Calculated properties

## W3Sc2O12 in Pbcn
r2SCAN results
remark: without LO-TO splitting
highest Γ-point phonon frequency: 1031 1/cm

## ordered Sc0.25Al0.75N in Pmn21
r2SCAN results
remark: without LO-TO splitting
highest Γ-point phonon frequency: 781 1/cm

## pyrite-type SiO2
r²SCAN0 results
remark: without LO-TO splitting
highest Γ-point phonon frequency: 866 1/cm
expt.: SiO2 (P42/mnm): highest zone-centre phonon 966.2 cm⁻¹ (Raman)

## SrBeSiO7B2 in R3
r2SCAN results
remark: without LO-TO splitting
highest Γ-point phonon frequency: 1360 1/cm